formula & space group & case & theory & result & measured \\
\hline
ramsdellite-type TiO2 & - & - & r²SCAN+rVV10 & bulk modulus 91 GPa & bulk modulus = 309 GPa (quasi-hydrostatic compression in a laser-heated diamond anvil cell) \\
rhombohedral BiAlO3 & R3c & - & r²SCAN, of the electrons alone, at long wavelengths & refractive index 2.330; birefringence 0.062 & - \\
Pt2Ge3 & Pnma & - & r²SCAN & density 11.48 g/cm³; energy above competing phases -26 meV/atom; cohesive energy 5.01 eV/atom; states at Fermi level 0.21 per eV per atom & - \\
Bi8PdSi7O28 & P1 & - & HSE06 & calculated band gap 1.17 eV & - \\
Hf3InN & Cmcm & - & r²SCAN & magnetic moment 0.00 μB per atom & - \\
NiAsSe3 & C2/m & - & HSE06 & calculated least direct gap 1.47 eV & - \\
MgSb4Te7 & P-3m1 & - & r²SCAN & electronic permittivity by r2SCAN 23.13 & - \\
Sr3SbBO3 & P63/mmc & - & r²SCAN & electronic permittivity by r2SCAN 4.73 & - \\
ScGeTe3 & P-31m & - & r²SCAN+rVV10 & density 5.34 g/cm³; energy above competing phases -22 meV/atom; cohesive energy 3.93 eV/atom & - \\
TaRuB & Pmma & - & r²SCAN & shear modulus 155 GPa; Young's modulus 398 GPa & - \\
SbO(AsO4) & P212121 & - & HSE06 & calculated band gap 3.97 eV & - \\
kesterite Ag2ZnSnTe4 & - & neutral Ag monovacancy, Ag-rich & r²SCAN+rVV10 & formation energy 0.36 eV & - \\